Simulation summary

Formula & Space group & Case & Method & Remark & Volume [Å³/atom] & expt. \\
\hline
calcium titanium oxide & Amm2 & - & PBEsol & - & 11.5 & CaTiO3 (Pnma): volume = 11.18 Å³/atom (diffraction) \\
Mo4Se3Te5 & Pm & at 8 GPa & rev-vdW-DF2 & - & 21.1 & - \\
h-scandium mononitride & - & -1% uniaxial deformation along [0001] & PET-MAD-S 1.6 (machine-learned potential) & - & 13.2 & unstrained ScN (Fm-3m): volume = 10.94 Å³/atom (diffraction) \\
ordered Mo$_{0.375}$W$_{0.625}$N & C2/m & -2.4% uniaxial deformation along [001] & MACE-MPA-0 (machine-learned potential) & - & 9.8 & - \\
ordered GaP$_{0.5}$As$_{0.5}$ & Pm & +1.2% equibiaxial strain in (010) & LDA & - & 21.2 & - \\
AuAg$_{12}$In$_3$ & Pmmm & - & r2SCAN & - & 18.1 & - \\
TaW$_2$MoSe$_8$ & Pmm2 & - & PBE+D3(BJ) & - & 20.1 & - \\
Hf$_3$Ni$_2$Si$_3$ & Cmcm & +1.6% equibiaxial strain in (010) & PBEsol & - & 15.1 & unstrained Hf3Ni2Si3 (Cmcm): volume = 15.35 Å³/atom (diffraction) \\
Li$_2$BiAsF$_{12}$ & P$\bar{1}$ & - & PBE & - & 14.2 & - \\
TiMoRh$_3$Co$_3$ & P$\bar{4}$m2 & - & PBEsol & - & 12.5 & - \\
AlGa$_3$N$_2$Sb$_2$ & Cm & at p = 4.5 GPa & PBEsol & - & 16.5 & - \\
indium(III) antimonide & - & +1% equibiaxial strain in (001) & PET-OMat-S (machine-learned potential) & - & 36.8 & unstrained InSb (F-43m): volume = 33.98 Å³/atom (diffraction) \\
tellurium diiodide & P4$_2$/mnm & - & PET-OMat-S+D3(BJ) (machine-learned potential) & - & 47.8 & - \\
Zr$_8$CN$_7$ & C2/m & +3.6% uniaxial deformation along [100] & PET-MAD-S 1.6 (machine-learned potential) & - & 12.5 & - \\
Ni4GeSi3 & Pm & - & PET-OMat-S (machine-learned potential) & - & 12.5 & - \\
ordered GeS$_{0.25}$Se$_{1.75}$ & C2 & - & PBE+D3(BJ) & doubtful: it relaxed to a cell whose proportions differ from the given one's by over 8% & 26.0 & - \\
InAlAsSb & Pm & +0.75% uniaxial deformation along [100] & PET-MAD-S 1.6 (machine-learned potential) & - & 28.8 & - \\
bcc titanium & - & - & PBE & - & 17.3 & volume = 17.68 Å³/atom (298 K, diffraction) \\
Cd3Hf2SnO9 & P3m1 & - & PBEsol & - & 13.6 & - \\
rutile TiO2 & P42/mnm & -1.2% uniaxial strain along [001] & PET-OMAD-S (machine-learned potential) & - & 10.3 & unstrained TiO2 (P42/mnm): volume = 10.38 Å³/atom (diffraction) \\
ordered Hf$_{0.25}$Ti$_{0.75}$O$_2$ & Cmmm & -0.5% equibiaxial strain in (001) & LDA & - & 10.5 & - \\
NbMoN$_2$ & P$\bar{3}$m1 & - & PET-OMAD-S (machine-learned potential) & - & 10.2 & - \\
Ba2LaSbO6 & R-3 & - & r2SCAN & - & 16.2 & - \\
Ag$_5$VF$_8$ & C2 & - & PBE+U & - & 16.5 & - \\
ordered Cd$_{0.5}$Zn$_{0.5}$S & P$\bar{4}$m2 & -4.5% uniaxial deformation along [100] & r2SCAN & - & 21.8 & - \\
InAsO4 & P3121 & - & MACE-MPA-0 (machine-learned potential) & - & 17.3 & - \\
ScAuGe & P4$_2$/mmc & - & PBEsol & - & 20.7 & ScAuGe (P63mc): volume = 18.34 Å³/atom (diffraction) \\
ordered AlAs$_{0.25}$Sb$_{0.75}$ & Cm & at p = 0.5 GPa & r2SCAN & - & 27.5 & - \\
BaCuAs & P6$_3$/mmc & at p = 1 GPa & PBEsol & - & 24.1 & - \\
TiNbSi$_4$ & F222 & -0.8% uniaxial deformation along [100] & PBE & - & 14.4 & - \\
cubic perovskite BTO & - & +3% uniaxial deformation along [001] & PBE & - & 13.4 & unstrained BaTiO3 (Pm-3m): volume = 12.86 Å³/atom (diffraction) \\
MoVC$_2$ & P6$_3$mc & at p = 6 GPa & PBE & - & 10.8 & - \\